Simulation summary

Task: estimate the r2SCAN result for a sheet of VReSe<sub>2</sub>S<sub>2</sub> (-0.5% uniaxial strain in its plane, at right angles to a shortest lattice vector) (remark: doubtful).
Answer: electron affinity χ 4.38 eV

Task: estimate the SevenNet-0 (machine-learned potential) result for β-trisilicon tetranitride (+2% uniaxial strain along [0001], other dimensions held).
Answer: E<sub>strain</sub> 6.088 meV atom⁻¹ and σ (uniaxial, tension positive) 9.054 GPa

Q: What does rigid-ion Morse (force field) give for tetragonal zirconium oxide (remark: doubtful: the result may have an error that comes from the set-up or the analysis; without LO-TO splitting)?
A: The highest Γ-point phonon frequency is 914 cm⁻¹.
As measured, ZrO2 (P42/nmc) has a highest zone-centre phonon of 648 cm⁻¹ (tetragonal, powder, Raman spectroscopy).

Task: estimate the PBEsol result for wurtzite indium(III) nitride in P6<sub>3</sub>mc (-0.75% biaxial strain in the (0001) plane).
Answer: mean atomic volume 15.3 Å³/atom
Measurements on unstrained InN (P63mc) find a volume of 15.39 Å³/atom (diffraction).

Q: What does LAK give for AuAg<sub>3</sub> in Pm-3m (on the lattice of AuZn3)?
A: The mean density of states in a window of roughly ±0.2 eV centred on E<sub>F</sub> is 0.256 states/eV per atom.

Q: What does PBEsol give for Pt<sub>2</sub>GaSb in Pmn2<sub>1</sub>?
A: The mean atomic volume is 17.7 Å³/atom.

Task: estimate the PET-MAD-S 1.6 (machine-learned potential) result for wurtzite gallium(III) nitride in P6<sub>3</sub>mc.
Answer: c<sub>44</sub> 94.10 GPa, isotropic Poisson ratio (VRH) 0.257, theoretical Vickers hardness (H<sub>v</sub>, empirical model) 16.52 GPa, longitudinal sound velocity v<sub>l</sub> (polycrystalline) 7.396 km/s, transverse acoustic velocity v<sub>T</sub> in polycrystalline form 4.230 km/s and elastic Debye temperature θ<sub>D</sub> 622.2 K
In the lab, GaN (P63mc) shows a C44 of 105 GPa (wurtzite), a Poisson's ratio of 0.183 (298 K), a microindentation hardness of 12 GPa (300 K), a longitudinal speed of sound of 7.799 km/s (single crystal, average of measured single-crystal elastic constants), a transverse speed of sound of 4.44 km/s (from the single-crystal elastic constants) and a Debye temperature of 600 K (wurtzite).

Q: What does PET-OMAD-S (machine-learned potential) give for TlAlPAs in P3m1?
A: The G<sub>Hill</sub> is 26.37 GPa, the VRH Young's modulus is 69.17 GPa, the c<sub>11</sub> is 96.19 GPa, the c<sub>12</sub> is 48.33 GPa, the c<sub>13</sub> is 34.42 GPa and the c<sub>33</sub> is 124.2 GPa.

Q: What does LDA give for Sn<sub>6</sub>SSe<sub>2</sub>Te<sub>3</sub> in C2/m (remark: doubtful: it includes the strain energy of another functional's geometry)?
A: The ΔE<sub>f</sub> is -0.33 eV/atom.

Task: estimate the SevenNet-0 (machine-learned potential) result for Ag2Li2OI2 in I4/mmm (remark: without LO-TO splitting).
Answer: highest Γ-point phonon frequency 463 cm⁻¹

Q: What does SevenNet-0 (machine-learned potential) give for cubic BaZrO3 in Pm-3m?
A: The lowest zone-center optical phonon frequency (negative if imaginary) is 83.09 cm⁻¹.

Q: What does PBE+U give for AgCuVF6 in P42nm?
A: The net magnetization is 0.11 μB per atom.

Task: estimate the PET-OMAD-S (machine-learned potential) result for PbC<sub>3</sub> in P-4m2 (on the lattice of GeC3).
Answer: c<sub>44</sub> 127.5 GPa, isotropic Poisson ratio (VRH) 0.410, longitudinal sound velocity v<sub>l</sub> (polycrystalline) 7.052 km/s, transverse acoustic velocity v<sub>T</sub> in polycrystalline form 2.756 km/s and elastic Debye temperature θ<sub>D</sub> 455.4 K

Task: estimate the EAM (force field) result for Pd<sub>2</sub>Au in Cmcm (at 2 GPa).
Answer: mean atomic volume 15.3 Å³/atom

Task: estimate the r2SCAN result for SnO2 in P6222.
Answer: calculated minimum direct energy gap 2.644 eV
As measured, SnO2 (tetragonal, P42/mnm) has a band gap of 3.6 eV.

Q: What does rSCAN give for Nb<sub>6</sub>CN<sub>2</sub> in P-3m1 (remark: doubtful: the average over energy may be far from the value at the Fermi level itself, and can even change the other way)?
A: The mean density of states in a window of roughly ±0.2 eV centred on E<sub>F</sub> is 0.410 states/eV per atom.

Q: What does Stillinger-Weber (force field) give for ZnS in P3m1 (-3.6% biaxial strain in the (0001) plane, other dimensions held)?
A: The E<sub>strain</sub> is 45.08 meV atom⁻¹ and the mean in-plane stress σ<sub>∥</sub> (positive = tensile) is -13.43 GPa.

Task: estimate the PBEsol result for YF<sub>3</sub> (yttrium trifluoride) in R-3c (remark: doubtful).
Answer: lowest zone-center optical phonon frequency (negative if imaginary) 18.32 cm⁻¹

Task: estimate the MEAM (force field) result for AlN in F-43m (+2% biaxial strain in the (111) plane, other dimensions held).
Answer: E<sub>strain</sub> 13.26 meV atom⁻¹ and mean in-plane stress σ<sub>∥</sub> (positive = tensile) 9.720 GPa

Task: estimate the SCAN result for Zr<sub>2</sub>CN in C2/c.
Answer: mean density of states in a window of roughly ±0.4 eV centred on E<sub>F</sub> 0.225 states/eV per atom

Task: estimate the PBE result for PrRu₂Si₂ in I4/mmm.
Answer: calculated energy band gap 0.00 eV

Q: What does PET-OMat-S (machine-learned potential) give for Ti<sub>2</sub>AlSn in P6<sub>3</sub>/mmc (remark: without LO-TO splitting)?
A: The highest Γ-point phonon frequency is 323 cm⁻¹.

Task: estimate the r2SCAN result for InAl2BN4 in P3m1.
Answer: mean atomic volume 10.5 Å³/atom

Task: estimate the PBEsol result for ZrAlB<sub>4</sub> in Pmmm (+2% biaxial strain in the (001) plane).
Answer: mean atomic volume 9.6 Å³/atom